Calculated properties

| Crystal | Symmetry | System | Method | Result | measured |
|---|---|---|---|---|---|
| orthorhombic Au-Sn-Bi compound Au3Sn2Bi3 | No. 63 | - | r²SCAN+rVV10 | ε″ (interband, 3 eV) 13; ε″ (interband, 5 eV) 5.0 | - |
| trigonal Hf4Bi2SbAs | No. 164 | Mössbauer hyperfine parameters of 121Sb | r²SCAN | isomeric shift of Sb referred to InSb 2.07 mm/s; electric quadrupole interaction parameter eQV_zz for antimony -1.20 mm/s; EFG Vzz (Sb) 2.73 ×10²¹ V/m²; EFG asymmetry parameter η at the Sb site 0.00 | - |
| hexagonal Eu-Pd-In compound EuPdIn | No. 189 | - | r²SCAN | B0 68 GPa | - |
| tetragonal Rb2HgCl2F2 | No. 139 | - | r²SCAN+rVV10 shifted to the HSE06 gap | direct absorption edge (α = 1 μm⁻¹) 4.78 eV; calculated energy difference ΔE (absorption onset minus band gap) 1.16 eV; direct absorption edge (α = 10 μm⁻¹) 5.04 eV; direct absorption coefficient at 589 nm 0.00 per μm; theoretical maximum power conversion efficiency of a 0.5 μm thick solar cell from direct absorption 0.0 % | - |
| orthorhombic Sr-Au-Ga compound SrAu4Ga | No. 63 | - | r²SCAN | mean Bader atomic volume of strontium 17.3 Å3; mean Bader atomic volume of gold 23.2 Å3; mean Bader atomic volume of gallium 13.9 Å3 | - |
| Ba2NiAs3 | Fmmm | - | r²SCAN+rVV10 | average Bader charge of Ba 1.31 e; average Bader charge of Ni -0.22 e; average Bader charge of As -0.80 e | - |
| Ba2Mg2P3 | C2/m | - | r²SCAN+rVV10 | mean Bader atomic volume of barium 27.4 Å3; mean Bader atomic volume of magnesium 6.9 Å3; mean Bader atomic volume of phosphorus 38.7 Å3 | - |
| cubic lanthanum platinum sulfide LaPt3S4 | No. 223 | - | r²SCAN | cell volume per atom 19.1 Å^3/atom | - |
| orthorhombic manganese chromium vanadium oxide MnCrVO4 | No. 74 | - | r²SCAN | mean atomic spin moment of manganese including its induced spin density 4.83 Bohr magnetons; mean atomic spin moment of chromium including its induced spin density 2.9 Bohr magnetons; mean atomic spin moment of vanadium including its induced spin density 1.9 Bohr magnetons | - |
| tetragonal gadolinium bismuth vanadium oxide GdBiV2O8 | No. 119 | - | HSE | calculated VBM–CBM gap 4.12 eV | GdBiV2O8 (alloy, I41/amd): band gap = 2.6 eV (diffuse reflectance) |
| orthorhombic lithium technetium nitride Li5TcN4 | No. 59 | - | r²SCAN | electron effective mass along [010] 1.6 m_e; electron effective mass along the a axis 2.0 m_e; effective electron mass in the c direction 2.1 m_e | - |
| orthorhombic yttrium iridium antimonide Y2IrSb | No. 38 | Mössbauer hyperfine parameters of 193Ir | r²SCAN | chemical isomer shift of Ir relative to iridium metal 1.49 mm/s | - |